According to r²SCAN+U, wolframite-type nickel molybdate has a calculated least direct gap of 2.55 eV and a calculated band gap with spin-orbit coupling of 2.45 eV. In the lab, it shows a band gap of 1.7 eV (polycrystal, 295 K, optical reflectance edge). According to phonons alone in r²SCAN, at 300 K, La3HgO2 (Immm) has a mean free path of electrons at 300 K in r2SCAN of 3.8 nm.